DFT results

We ran LDA on scheelite-type yttrium arsenate (remark: without LO-TO splitting) and found that its maximum zone-center phonon frequency (no LO-TO splitting) is 818 cm-1. Experiment gives YAsO4 (I41/amd) a highest zone-centre phonon of 888 cm⁻¹ (powder, Raman). When Rb2VF4 [No. 139] (-0.5% biaxial strain in the (001) plane) is calculated with HSE06, the length of lattice vector a is 4.168 Å, the c-axis length is 13.99 Å, the ρ_calc is 4.071 g/cm3, the mean distance to the closest neighbouring atom is 2.304 Å, the distance from vanadium to the closest atom in its first coordination shell is 2.084 Å and the longest center-to-vertex distance in the V coordination polyhedron is 2.094 Å. When GdCo3Pt2 [No. 191] is calculated with PBEsol, the magnetic moment is 2.00 μ_B/atom. When ε-molybdenum trioxide (+1.5% biaxial strain in the (001) plane) is calculated with HSE06, the calculated lowest direct bandgap is 4.385 eV. When MoO3 (orthorhombic alpha-MoO3, Pnma) is measured, the smallest direct gap is 3.2 eV (nanostructure, diffuse reflectance spectroscopy). When sphalerite zinc telluride (+1.6% uniaxial strain along [111], other dimensions held) is calculated with r2SCAN, the static dielectric constant ε0 is 10.7. Experiment gives unstrained ZnTe (zincblende, F-43m) a static permittivity of 10.4. We ran HSE06 on Li2BaSbP [No. 107] (on the lattice of Li2BaAsP) and found that its calculated VBM–CBM gap is 0.48 eV. We ran HSE06 on HfRu2Cd [P4/mmm] and found that its formation enthalpy is -0.28 eV/atom. We ran r2SCAN+SOC on AuIn4 [Ccce] and found that its density of states within about 0.4 eV of the Fermi energy is 0.376 states/eV per atom. We ran r2SCAN on Hg2CdSeTe2 [No. 44] (at 3 GPa) and found that its volume is 31.3 Å³ per atom. When HfNb3Ru2 [No. 123] is calculated with r2SCAN, the volume is 17.2 Å³ per atom. We ran sX-LDA on ScInN2 [P-4m2] and found that its calculated VBM–CBM gap is 1.88 eV. We ran r2SCAN on GaAlN2 [No. 59] and found that its volume is 8.8 Å³ per atom. We ran DD-r2SCANH+SOC on HgBe3Se4 [No. 215] and found that its calculated lowest direct bandgap is 2.811 eV. We ran rVV10 on SnGeSeTe [P21/m] and found that its harmonic mean of the directional hole effective masses is 0.386 m₀, its VRH shear modulus G is 13.75 GPa, its polycrystalline Young's modulus (Hill) is 35.01 GPa and its VRH Poisson's ratio is 0.273. When TiTa3V2N6 [No. 155] is calculated with PBEsol, the volume is 9.6 Å³ per atom. We ran MACE-MPA-0 (machine-learned potential) on CaIn4Zn2 [No. 139] and found that its formation enthalpy is -0.12 eV/atom.